DFT results

## Au<sub>2</sub>CuPd<sub>2</sub>Sn [R3m]
SOGGA results
computed bandgap energy: 0.00 eV

## Tl<sub>2</sub>Na<sub>2</sub>TiTe<sub>4</sub> [C222]
r2SCANh results
computed bandgap energy: 2.01 eV

## Zn<sub>2</sub>GaBiO<sub>6</sub> [R3]
AM05 results
remark: doubtful: the gap is so narrow that the bands may be inverted
reciprocal of the direction-averaged inverse hole effective mass: 2.324 m_e

## NiRu3Cu8 [P-3m1]
HSEsol results
computed bandgap energy: 0.00 eV

## PtPdNi<sub>2</sub>Si<sub>2</sub> [P4mm], +1.6% uniaxial strain along [001], other dimensions held
GGA-PBEsol results
(ρλ)_c: 33.64 10⁻¹⁶ Ω m²
total energy per atom referenced to zero strain: 3.752 meV/atom
stress along the uniaxial loading direction (positive for tension): 5.795 GPa

## NiCu2Si [I-4m2]
HSE06 results
computed bandgap energy: 0.00 eV

## InAl<sub>5</sub>P<sub>3</sub>Bi<sub>3</sub> [P3m1]
r²SCAN results
ρ: 5.024 g/cm3
mean nearest-neighbour distance: 2.512 Å
unit-cell edge length a: 4.200 Å
unit cell dimension c: 20.97 Å
mean bond length between the Bi site and its 4 nearest neighbours: 2.708 Å

## CsSbN [C2/m]
HSE06 results
remark: doubtful: it relaxed to a cell whose proportions differ from the given one's by over 8%
computed bandgap energy: 0.00 eV

## ZrCuIn [F-43m]
MACE-MPA-0 (machine-learned potential) results
remark: without LO-TO splitting
top zone-centre optical mode: 156 cm-1

## NbCu<sub>2</sub> [Immm], on the lattice of NbPd2
GGA-PBEsol results
remark: without LO-TO splitting
top zone-centre optical mode: 176 cm-1

## IrCu<sub>8</sub> [I4/mmm], -1.5% uniaxial strain along [110]
HSE06 results
atomic volume: 12.2 Å³/atom

## Si<sub>3</sub>Sn [C2/m]
GGA-PBEsol results
average distance from the Sn site to its first coordination shell: 2.523 Å

## Sc<sub>4</sub>HfTiIr<sub>6</sub> [C2/m], +1% biaxial strain in the (100) plane
r²SCAN results
remark: without LO-TO splitting
top zone-centre optical mode: 291 cm-1

## Ti<sub>3</sub>W<sub>3</sub>Ge<sub>2</sub>Si [P-62m]
TPSS results
formation enthalpy: -0.43 eV atom⁻¹

## WZrS<sub>2</sub>Se<sub>2</sub> [P3m1], +1.6% biaxial strain in the (0001) plane, other dimensions held
HSE12s results
electronic density of states near the Fermi level (within about 0.2 eV): 0.225 states/eV per atom

## Y<sub>6</sub>Zn<sub>2</sub>Al<sub>3</sub>In [I4mm]
LDA results
remark: doubtful: it includes the strain energy of another functional's geometry
mixing energy relative to Y<sub>3</sub>ZnAl<sub>2</sub> and Y<sub>3</sub>ZnIn<sub>2</sub> in the P4/mmm structure: 5.086 meV/atom

## Ti<sub>2</sub>Ru<sub>6</sub>B [Fm-3m]
HSE06 results
lowest q = 0 optical phonon frequency ν<sub>opt</sub> (minus sign if imaginary): 76.70 cm-1

## Cd5SSe3Te [R3m]
GGA-PBEsol results
bulk modulus B: 50 GPa

## TaAu5 [C2/m]
r²SCAN results
unit-cell edge length a: 12.31 Å
b-axis length: 2.875 Å
unit cell dimension c: 6.180 Å
ρ: 18.31 g/cm3
mean nearest-neighbour distance: 2.842 Å
lattice angle β of the conventional cell: 104.9 °

## thortveitite (Sc<sub>2</sub>Si<sub>2</sub>O<sub>7</sub>) [C2/m]
r²SCAN results
computed bandgap energy: 4.94 eV

## Co<sub>4</sub>Sb<sub>3</sub>AsS<sub>4</sub> [P1]
HSE06 results
average distance from Sb to its 4 nearest neighbors: 2.486 Å

## V<sub>5</sub>Ni [P2/m], +1.5% biaxial strain in the (001) plane
MEAM (force field) results
lowest q = 0 optical phonon frequency ν<sub>opt</sub> (minus sign if imaginary): 111.7 cm-1

## NiCu2Sn2 [P-6m2], +2.4% shear strain between [1-100] and [0001]
r²SCAN results
electronic density of states near the Fermi level (within about 0.2 eV): 0.244 states/eV per atom
total energy per atom referenced to zero strain: 1.383 meV/atom
shear stress component: 1.121 GPa

## Co4Ni2Al5In [I4/mmm]
GGA-PBEsol results
bulk modulus B: 178 GPa

## NaAuP<sub>2</sub> [Cm]
MACE-MPA-0 (machine-learned potential) results
remark: without LO-TO splitting
top zone-centre optical mode: 401 cm-1

## MnAl [Pm-3m], -1% biaxial strain in the (111) plane
GGA-PBEsol results
remark: doubtful
total energy per atom referenced to zero strain: 2.859 meV/atom

## Nb<sub>3</sub>V<sub>2</sub>Fe [P2/m]
r²SCAN results
electronic density of states near the Fermi level (within about 0.4 eV): 1.056 states/eV per atom
ω<sub>max</sub>(Γ) of the simulation cell: 269.4 cm-1

## Cd<sub>2</sub>Be<sub>3</sub>S<sub>2</sub>Te<sub>3</sub> [R3m]
r²SCAN results
reciprocal of the direction-averaged inverse hole effective mass: 0.403 m_e

## PtNi [R-3m]
PBEsol+SOC results
electronic density of states near the Fermi level (within about 0.2 eV): 1.518 states/eV per atom
maximum spin magnetic moment on a single atom: 0.750 μ_B
highest atom-resolved orbital moment m<sub>L</sub> in absolute value: 0.054 μ_B
experimental value: Ni0.5Pt0.5 (alloy, Fm-3m): ordered moment 0.28 μB (for Ni, magnetic diffuse neutron scattering)

## LiCa<sub>2</sub>PSe [P4/mmm], -1.5% biaxial strain in the (001) plane
GGA-PBEsol results
remark: doubtful
mean electronic dielectric constant ε<sub>∞</sub>: 7.202
directionally averaged long-wavelength refractive index: 2.684

## Sn<sub>3</sub>Pb<sub>5</sub>O<sub>12</sub> [P1], +1% biaxial strain in the (001) plane, other dimensions held
GGA-PBEsol results
remark: doubtful
mean electronic dielectric constant ε<sub>∞</sub>: 7.372
directionally averaged long-wavelength refractive index: 2.715

## MgRh2Al [P4/mmm]
GGA-PBEsol results
lowest q = 0 optical phonon frequency ν<sub>opt</sub> (minus sign if imaginary): 140.1 cm-1
phonon-limited in-plane resistivity ρ<sub>ab</sub> at 300 K: 3.042 uOhm cm
c-axis ρ<sub>e</sub>-ph at 300 K: 3.335 uOhm cm
EPC constant λ: 0.103
electronic mean free path at T = 300 K: 37.69 nm